DFT results

Compound & Symmetry & System & Functional & Volume [Å³ per atom] & lab value \\
\hline
Ge3SnTi2O9 & P4/mmm & - & PBE & 12.2 & - \\
cubic zirconium mononitride & - & - & r2SCAN & 12.1 & volume = 11.99 Å³/atom (diffraction) \\
Al2Ga2PAs3 & Pm & - & GFN1-xTB (tight binding) & 22.5 & - \\
orthorhombic TiMoSi$_{4}$ & Amm2, orthorhombic & +0.8% uniaxial strain along [100] & PET-OMAD-S (machine-learned potential) & 13.8 & - \\
monoclinic Mg$_{4}$HfSiO$_{8}$ & C2/m, monoclinic & -1% uniaxial strain along [010] & SCAN & 10.5 & - \\
rhombohedral Co$_{4}$GeSi$_{3}$ & R3, rhombohedral & -3% biaxial strain in the (10-10) plane & PBEsol & 10.5 & - \\
Mn2CoPd & P4/mmm & - & PET-OMat-S (machine-learned potential) & 13.5 & - \\
hexagonal copper scandium oxide & P$\bar{6}$m2, hexagonal & at 2.5 GPa & PBE & 12.2 & CuScO2 (P63/mmc) at ambient pressure: volume = 12.79 Å³/atom (300 K, diffraction) \\
trigonal NbMo$_{3}$C$_{2}$N$_{2}$ & P3m1, trigonal & +1.2% biaxial strain in the (0001) plane & PBE & 10.7 & - \\
monoclinic In$_{3}$AlN$_{4}$ & C2/m, monoclinic & +1% uniaxial strain along [010] & PET-MAD-S 1.6+D3(BJ) (machine-learned potential) & 11.5 & - \\
InGaSeTe & Fmmm & - & PBE & 29.2 & - \\
rhombohedral Ga$_{5}$AlN$_{6}$ & R3, rhombohedral & - & PET-OMat-S (machine-learned potential) & 11.6 & - \\
magnesite (MgCO3) & R-3c & +3% biaxial strain in the (11-20) plane & MACE-MPA-0 (machine-learned potential) & 10.1 & unstrained MgCO3 (R-3c): volume = 9.32 Å³/atom (diffraction) \\
monoclinic In$_{3}$Ga$_{3}$S$_{2}$Se$_{4}$ & Cm, monoclinic & -1% uniaxial strain along [100] & r2SCAN+D3(BJ) & 25.9 & - \\
trigonal Cd$_{2}$Zn$_{2}$S$_{3}$Se & P3m1, trigonal & - & PBEsol & 22.7 & - \\
cubic KBiHf$_{2}$O$_{6}$ & Fm$\bar{3}$m, cubic & - & PBE & 14.3 & - \\
hexagonal Ti$_{2}$AlN & P6$_{3}$/mmc, hexagonal & -1% biaxial strain in the (10-10) plane & PBEsol & 12.7 & - \\
trigonal WSiC$_{2}$ & P3m1, trigonal & - & SevenNet-l3i5 (machine-learned potential) & 11.7 & - \\
rock-salt TiN & Fm-3m & -3% biaxial strain in the (001) plane & revPBE & 9.3 & unstrained TiN (Fm-3m): volume = 9.49 Å³/atom (diffraction) \\
orthorhombic In$_{2}$TeS & Fmmm, orthorhombic & at 4 GPa & PET-OMAD-S (machine-learned potential) & 24.7 & - \\
zirconium tantalum tungsten carbide (ZrTaWC3) & P3m1, #156 & - & PBEsol & 11.2 & - \\
rhombohedral CdZnSe$_{2}$ & R3m, rhombohedral & - & PBE+D3(BJ) & 25.6 & - \\
hexagonal InPb$_{2}$N & P6$_{3}$/mmc, hexagonal & - & PBE & 24.1 & - \\
InGaP2 & P3m1 & - & PW91 & 24.0 & - \\